DFT results

With PBE0@PBE, we obtain for NaO (P-62m, hexagonal) a calculated minimum direct band gap of 5.000 eV.
Calculations on In3AlAs4 (Cm, monoclinic) with PBE0 yield a calculated minimum direct band gap of 1.622 eV.
Calculations on CoPtPd (P3m1) with PW91 yield a magnetization M of 0.85 μ_B/atom.
With GGA-PBEsol, we obtain for LiCuBi2S6 (R3) a density of electronic states g(E) within roughly 0.2 eV on either side of the Fermi level of 0.693 states/eV per atom.
Calculations on TaSi3C4 (P3m1) with GGA-PBE yield a density of electronic states g(E) within roughly 0.2 eV on either side of the Fermi level of 0.335 states/eV per atom.
Calculations on KSrCO3F (P-6m2, hexagonal) (under uniaxial strain of +3% in the [0001] direction) with r²SCAN (remark: doubtful) yield an orientationally averaged effective hole mass (harmonic average) of 1.954 mₑ.
With HSE, we obtain for LaYAlScO6 (R3, rhombohedral) a calculated minimum direct band gap of 5.617 eV.
Calculations on CaSrTi2O6 (P4mm, tetragonal) with rigid-ion Morse (force field) (remark: doubtful) yield an average volume per atom of 11.7 Å^3/atom.
With revPBE, we obtain for hcp Ru (P63/mmc) a density of electronic states g(E) within roughly 0.2 eV on either side of the Fermi level of 0.815 states/eV per atom and a mean Fermi speed of 6.685 10⁵ m/s.
With r²SCAN, we obtain for NaAuC2N2 (R-3, rhombohedral) (5 GPa) a calculated minimum direct band gap of 0.864 eV.
With GGA-PBE, we obtain for HfZrC2 (R-3m, rhombohedral) a lattice parameter along the a axis of 3.309 Å, a length of lattice vector c of 16.20 Å, a density ρ of 9.525 g cm⁻³, an average nearest-neighbor distance ⟨d_NN⟩ of 2.334 Å, a minimum first-shell distance around Zr of 2.351 Å and a largest Zr–ligand distance in the first coordination shell of 2.351 Å.
With PBE+D3(BJ), we obtain for WMoS2Se2 (P3m1, trigonal) an average volume per atom of 18.5 Å^3/atom.
With PBE+D3, we obtain for Ga2AlAs2Sb (I-4m2, tetragonal) (remark: doubtful: it includes the strain energy of another functional's geometry) an enthalpy of formation of -0.31 eV/atom.
With GGA-PBE, we obtain for PbSi5C3Ge3 (P3m1, trigonal) an average volume per atom of 16.1 Å^3/atom.
With PET-OMAD-S (machine-learned potential), we obtain for AgZnH2 (P4/mmm, tetragonal) an average volume per atom of 10.8 Å^3/atom.
Calculations on Ta2SiS2 (R-3m, rhombohedral) (under biaxial strain of -1.5% in the (0001) plane) with PBE+D3(BJ) yield a strain along the (0001) plane normal of 1.337 %.
With PBE0@PBE, we obtain for PbSi2C3 (Imm2, orthorhombic) (under uniaxial strain of +0.8% in the [010] direction) a calculated electronic band gap of 2.09 eV.
With r2SCAN+rVV10, we obtain for MgHf2Zr (Pmm2) a density of electronic states g(E) within roughly 0.4 eV on either side of the Fermi level of 0.938 states/eV per atom.
With GGA-PBEsol, we obtain for K3Br2I (P-6m2, hexagonal) (remark: without LO-TO splitting) a maximum zone-center phonon frequency (no LO-TO splitting) of 154 1/cm.
With GGA-PBE, we obtain for zinc-blende AlP (F-43m, cubic) (under biaxial strain of -2% in the (110) plane) (remark: without LO-TO splitting) a maximum zone-center phonon frequency (no LO-TO splitting) of 445 1/cm. As measured, unstrained AlP (F-43m) has a zone-centre TO phonon of 13.2 THz, or 440.3 cm⁻¹.
Calculations on YSc2N3 (Cmcm, orthorhombic) (uniaxial ε_[010] = -2.25%, ε_⊥ = 0) with GGA-PBE yield a calculated electronic band gap of 0.54 eV.
Calculations on PbGe (F-43m, cubic) with GGA-PBE (remark: without LO-TO splitting) yield a maximum zone-center phonon frequency (no LO-TO splitting) of 167 1/cm.
With DFT-LDA, we obtain for LuFe2 (Fd-3m) a density of electronic states g(E) within roughly 0.2 eV on either side of the Fermi level of 0.880 states/eV per atom, a spin polarization P close to the Fermi level of 13.78 % and a maximum spin magnetic moment on a single atom of 1.454 Bohr magnetons. Measurements on it find an ordered moment of 1.7 μB (for Fe, by neutron diffraction).
With GGA-PBEsol, we obtain for Co2OS (P-6m2, hexagonal) (10 GPa) a lattice parameter along the a axis of 2.987 Å, a length of lattice vector c of 4.969 Å, a density ρ of 7.175 g cm⁻³, an average nearest-neighbor distance ⟨d_NN⟩ of 2.125 Å, a minimum first-shell distance around S of 2.124 Å and a largest S–ligand distance in the first coordination shell of 2.124 Å.